With revPBE, we obtain for the (100) surface of Ag2BrI (space group C2/m) (6.4 Å film) (remark: doubtful: the cells may differ in a second way, such as a distortion that only some of them made, so their differences needn't come from the stated change) a conduction band minimum below the vacuum level of 4.5 eV.
With DFT (PBE), we obtain for the (0001) surface of α-quartz GeO2 (space group No. 154) (9.5 Å slab) an E_surf of 0.6 J m-2.
With SevenNet-l3i5 (machine-learned potential), we obtain for a neutral Ge vacancy (site 1 of 2) in PbGe3O8 (space group Immm) (24-atom cell, from the pure elements) a formation energy E_f of 9.8 eV.
Calculations on a freestanding sheet of ordered GaSe0.5S0.5 (space group No. 164) (4 layers thick) with PBEsol+D3(BJ) yield a calculated energy band gap of 1.4 eV.
Calculations on the (001) surface of SnC (tin carbide) (space group No. 58) (3.5 Å slab) with DFT (PBEsol) (remark: doubtful: the gap is so narrow that the bands may be crossed or inverted) yield a calculated energy band gap of 0.1 eV.
Calculations on RuO2 (space group P42/mnm) with r2SCAN meta-GGA yield a lattice constant a of 4.482 Å and a lattice parameter c of 3.114 Å. When RuO2 (P42/mnm) is measured, a = 4.497, c = 3.105 Å (powder).
With MACE-MPA-0 (machine-learned potential), we obtain for zinc-blende GaP (space group F-43m) a Hill shear modulus of 41.22 GPa, an E_Hill of 105.6 GPa, an elastic stiffness constant C11 of 120.6 GPa, an elastic stiffness constant C12 of 60.01 GPa, an elastic stiffness constant C44 of 50.64 GPa and a maximum phonon frequency at Γ (simulation cell) of 344.5 1/cm. In experiments on GaP (F-43m), the shear modulus is 56.5 GPa, the Young's modulus is 142 GPa, the C11 is 140.5 GPa (quoted from Yogurtcu et al. 1981), the C12 is 62 GPa (zincblende, 300 K) and the C44 is 70.5 GPa (single crystal, 298 K).
Calculations on substitutional selenium on the chlorine site in corderoite (Hg3S2Cl2) (space group No. 199) (dopant: Se, 12.5%) with r2SCAN meta-GGA yield a lattice constant a of 9.073 Å, a mean dopant–neighbour distance over the 3 closest atoms of 2.800 Å and a change in cell volume per atom of 0.693 %.
Calculations on a neutral Pd interstitial in PdCd3 (space group Pm-3m) (32-atom cell, Pd-rich) with PET-OMat-S (machine-learned potential) yield a formation energy E_f of 1.2 eV.
With DFT (PBE), we obtain for substitutional phosphorus on the oxygen site (3-fold site) in orthorhombic SrCuO2 (dopant: P, 12.5%) a lattice constant a of 3.716 Å, a lattice parameter b of 16.66 Å, a lattice parameter c of 3.993 Å, a mean dopant–neighbour distance over the 3 closest atoms of 2.209 Å and a change in cell volume per atom of 3.344 %.
With DFT (PBEsol), we obtain for the (110) surface of Ta-Mo-Co compound Ta2MoCo (space group No. 225) (8.9 Å slab) a vacuum work function of 4.3 eV.
Calculations on the (11-20) surface of pilsenite (Bi4Te3) (8.9 Å slab) with HSEsol yield a calculated minimum vertical band gap of 0.518 eV.
Calculations on SnSi5C6 (space group Pm) with r2SCAN meta-GGA yield a mean interatomic distance between carbon and its 4 nearest neighbouring atoms of 1.940 Å.
Calculations on the (100) surface of FeB-type HfSi (space group Pnma) (13.7 Å film) with DFT (PBEsol) yield an average distance from each atom to its closest neighbor of 2.545 Å, a slab thickness d between the centres of the outermost atoms of 12.03 Å and a minimum distance between any two atoms of 2.417 Å.
Calculations on In3Sb3SeTe5S3 (space group Cm) with MACE-MPA-0+D3(BJ) (machine-learned potential) yield a bulk modulus K of 31 GPa.
With MACE-MPA-0 (machine-learned potential), we obtain for the Co-Pd-Ag-Sn compound Co3PdAg5Sn3 (space group No. 156) a bulk modulus K of 93 GPa.
Calculations on the (10-10) surface of InGa5P3As3 (space group No. 157) (6.0 Å slab) with HSE06@PBE yield a conduction band minimum below the vacuum level of 4.3 eV.
Calculations on ordered Ta0.25Nb0.75Al3 (space group No. 47) with r2SCAN meta-GGA yield an average DOS within approximately ±0.4 eV of the Fermi level of 0.133 states/eV per atom.
With r2SCAN meta-GGA, we obtain for Al4NAs2P (space group No. 25) a lattice constant a of 3.767 Å, a lattice parameter b of 3.763 Å, a lattice parameter c of 10.36 Å, a density of 3.425 g/cc, an average distance from each atom to its closest neighbor of 2.251 Å and a mean interatomic distance between phosphorus and its 4 nearest neighbouring atoms of 2.340 Å.
With HSE06@PBE, we obtain for a sheet of Sb2SSeTe (space group R3m) (3 layers) (remark: doubtful) an ionization energy of 4.9 eV.
Calculations on the (0001) surface of Fe-Sn compound Fe3Sn (space group No. 194) (8.5 Å slab) with DFT (PBE) yield a vacuum work function of 4.3 eV.
Calculations on the (001) surface of SnTe2 (tin telluride) (space group No. 205) (7.5 Å slab) with DFT (PBEsol) yield an average distance from each atom to its closest neighbor of 2.799 Å, a slab thickness d between the centres of the outermost atoms of 4.923 Å and a minimum distance between any two atoms of 2.753 Å.
Calculations on Ga4Al2As5P (space group No. 1) with PBEsol+D3 yield a harmonic average of the effective mass of holes over crystal directions of 0.193 m₀ and an excess enthalpy over a mechanical mixture of Cc Ga2AlP3 and Cc Ga2AlAs3 of 3.309 meV/atom.
Calculations on TaNb2VO8 (tantalum niobium vanadium oxide) (space group No. 21) with DFT (PBE) yield an atomic volume of 13 Å³ per atom.